r2SCAN+D3(BJ) predicts that HfSe2 (space group R-3m) (at 0.5 GPa) has a minimum optical phonon frequency ω_min at the Γ point (imaginary modes negative) of 105.2 cm⁻¹, a directionally averaged lattice thermal conductivity κL at 300 K of 8.932 W m⁻¹ K⁻¹, a κL perpendicular to c at 300 K of 12.19 W m⁻¹ K⁻¹, a κL,c(300 K) of 2.426 W m⁻¹ K⁻¹ and an average lattice thermal conductivity of the isotopically pure crystal at 300 K of 9.015 W m⁻¹ K⁻¹.
DFT (r2SCAN) gives NiGaP (space group F-43m, no. 216) a near-Fermi-level density of states (DOS, window half-width ≈ 0.2 eV) of 0.277 states/eV per atom, an average vF of 6.231 10⁵ m/s, a Hill shear modulus of 31.15 GPa, an E_VRH of 86.77 GPa, an elastic constant C11 of 161.9 GPa and an elastic constant C12 of 121.3 GPa.
DFT (r2SCAN) predicts that AlSc₂In (space group Cmcm, no. 63) (remark: doubtful: two programs disagree under PBEsol) has a length of lattice vector a of 6.629 Å.
AM05 gives V₂Ag₅Au₃ (space group Amm2, no. 38) a magnetic moment of 0.0 μB per atom.
hybrid DFT (HSE06) gives lithium triniobate (space group C2/c, no. 15) a calculated Eg of 4.5 eV. Experiment gives LiNb3O8 (P21/c) a band gap of 3.71 eV (powder, diffuse reflectance).
HSE06+D3 predicts that Sn₃ZnO₄ (space group Amm2, no. 38) ((001)-plane biaxial strain: -2%) has a minimum optical phonon frequency ω_min at the Γ point (imaginary modes negative) of 79.11 cm⁻¹.
PET-OMAD-S (machine-learned potential) predicts that Sc₃ZnC (space group Pm-3m, no. 221) (remark: without LO-TO splitting) has a highest-frequency Γ mode without LO–TO splitting of 434 cm⁻¹.
HISS gives Nb₂Ta₄Mo₃ (space group P-3m1, no. 164) a calculated Eg of 0.0 eV.
DFT (PBEsol) gives Sb2Te5 (space group Fdd2) a directionally averaged hole effective mass (harmonic mean) of 0.503 m_e.
hybrid DFT (HSE06) gives Mg₂Zn₂STe₃ (space group Pmm2, no. 25) (keeping the Mg₂Cd₂STe₃ lattice) a calculated minimum vertical band gap of 1.909 eV.
hybrid DFT (HSE06) predicts that Zr₃In (space group Pmmm, no. 47) (remark: doubtful) has an average vF of 3.315 10⁵ m/s.
PET-OMat-S (machine-learned potential) predicts that KLi₂AsBr₆ (space group R-3, no. 148) has a B0 of 12 GPa.
DFT (r2SCAN) gives TaMnCoAl (space group F-43m, no. 216) (external pressure of 1.5 GPa) a length of lattice vector a of 5.888 Å, a ρ_calc of 10.47 g/cm3, an average nearest-neighbor distance ⟨dNN⟩ of 2.549 Å, a shortest Co–neighbor distance in the first coordination shell of 2.549 Å, a d_max from Co to its first coordination shell of 2.549 Å and a ΔV/V of -0.646 %.
DFT (PBEsol) gives La₂NiZn (space group Amm2, no. 38) a B0 of 44 GPa.
hybrid DFT (HSE06) gives Mg₇BeSe₈ (space group P3m1, no. 156) a calculated Eg of 3.7 eV.
BLYP predicts that LaPd₂Ga₃ (space group P6/mmm, no. 191) has a near-Fermi-level density of states (DOS, window half-width ≈ 0.2 eV) of 0.449 states/eV per atom.
MACE-MPA-0 (machine-learned potential) predicts that ZrCo₂P₂ (space group P-3m1, no. 164) (external pressure of 1.5 GPa) has a minimum optical phonon frequency ω_min at the Γ point (imaginary modes negative) of 152.9 cm⁻¹.
DFT (r2SCAN) gives Y2SiMoO8 (space group I-4) (+2.4% biaxial strain in the (001) plane) a cell volume per atom of 12 A^3/atom.
r2SCAN+D3(BJ)-ATM predicts that Mg₂CdZnSe₄ (space group Pmm2, no. 25) has a ΔEf of -1.1 eV atom⁻¹.
rMS-RPBEl predicts that Ag₂SiSe₃ (space group Cmc2₁, no. 36) has a ΔEf of -0.2 eV atom⁻¹.
DFT (r2SCAN) gives CsHgInCl₆ (space group P312, no. 149) a length of lattice vector a of 6.782 Å, a cell length c of 7.827 Å, a ρ_calc of 3.520 g/cm3 and an average nearest-neighbor distance ⟨dNN⟩ of 2.661 Å.
PET-MAD-S 1.6 (machine-learned potential) gives SrHgSi (space group P63/mmc) (+2.4% uniaxial strain along [0001], other dimensions held) (remark: without LO-TO splitting) a highest-frequency Γ mode without LO–TO splitting of 239 cm⁻¹.
DFT (PBEsol) gives La6N4SeS (space group C2/m) a polycrystalline longitudinal elastic wave velocity vl of 5.247 km/s, a transverse elastic wave velocity in the polycrystal of 2.887 km/s and a Debye temperature ΘD from the average sound velocity of 350.5 K.
r2SCAN+SOC predicts that HfTaPd₁₀ (space group C2/m, no. 12) has a ΔEf of -0.5 eV atom⁻¹.